Computed values

Q: What does LDA give for Zr2PtPdSi2 (Pmn21)?
A: The computed band gap is 0.00 eV.

Task: estimate the WC result for V2PtSi2 (Immm, orthorhombic).
Answer: computed band gap 0.00 eV

In experiments on AlSb (F-43m), the band gap is 1.62 eV (300 K).
Task: estimate the N12-SX result for AlSb (F-43m).
Answer: computed band gap 1.85 eV

Experiment gives PtTe2 (layered 1T, P-3m1) a band gap of 0.5 eV (monolayer, scanning tunneling spectroscopy).
Task: estimate the HISS result for PtTe2 (Pnnm, orthorhombic).
Answer: computed band gap 0.00 eV

Task: estimate the GW (G₀W₀@r2SCAN) result for orthorhombic BeSiN2 (Pna2_1, orthorhombic) (biaxial ε∥ = +0.8%, (001) plane).
Answer: computed band gap 7.02 eV

Q: What does rMS-RPBEl give for Ba2MnO3 (Immm, orthorhombic)?
A: The computed band gap is 0.00 eV.

Q: What does HSE06 give for θ-MnN (biaxial ε∥ = +1.6%, (001) plane)?
A: The computed band gap is 0.00 eV.

Task: estimate the M05 result for MgAl2Te4 (R-3m, rhombohedral).
Answer: computed band gap 2.39 eV

In experiments on unstrained SnS2 (P-3m1), the band gap is 2.2 eV (298 K, direct).
Q: What does HSE06+D3 give for berndtite (SnS2) (P-3m1, trigonal) (ε_biax = +1.6% in the (10-10) plane, all other strains zero)?
A: The computed band gap is 2.43 eV.

Task: estimate the HSE06 result for Ti4W5 (P-3m1).
Answer: computed band gap 0.00 eV

Task: estimate the PBE0 result for LiAg2NbS4 (P-42m, tetragonal).
Answer: computed band gap 3.19 eV

Q: What does PBEsol give for Ag2LiRhH6 (Fm-3m, cubic)?
A: The computed band gap is 1.98 eV.

Task: estimate the PBEsol result for BaPt3Cu2 (P6/mmm, hexagonal).
Answer: computed band gap 0.00 eV

Q: What does optB88-vdW give for Cd2Hg3Te5 (R3m) (-3% biaxial strain in the (0001) plane)?
A: The computed band gap is 0.00 eV.

Experimentally, unstrained Co3Si (phase not stated) has a band gap of 0 eV (metallic, no gap).
Q: What does HSE06 give for Co3Si (P6_3/mmc, hexagonal) (+2.4% axial strain in the [0001] direction)?
A: The computed band gap is 0.00 eV.

Task: estimate the HSE06 result for MgZnSSe (Pmm2) (+2% biaxial strain in the (001) plane).
Answer: computed band gap 3.10 eV

Task: estimate the r2SCAN+rVV10 result for ZrTaC2 (P-3m1, trigonal).
Answer: computed band gap 0.00 eV

Q: What does DSH+SOC give for BiN2F5 (Immm, orthorhombic)?
A: The computed band gap is 7.88 eV.

Task: estimate the revPBE0 result for MnRe3Ga4Si4 (I4mm, tetragonal).
Answer: computed band gap 1.75 eV

Task: estimate the revPBE0 result for FrLuS2 (P6_3/mmc, hexagonal).
Answer: computed band gap 3.77 eV

Task: estimate the r2SCAN+rVV10 result for Ag3TiAl4 (P4/mmm, tetragonal) (lattice fixed to that of Ag3CoAl4).
Answer: computed band gap 0.00 eV

Task: estimate the HSE06 result for CdSnBr4 (C2/m, monoclinic).
Answer: computed band gap 2.96 eV

In the lab, unstrained ZnO (P63mc) shows a band gap of 3.4 eV (298 K).
Q: What does HSE06 give for wurtzite ZnO (P63mc) (+1.8% shear strain between [1-100] and [11-20])?
A: The computed band gap is 2.47 eV.

Task: estimate the GW (G₀W₀@r2SCAN) result for Cu2InBSe4 (I-4, tetragonal).
Answer: computed band gap 1.31 eV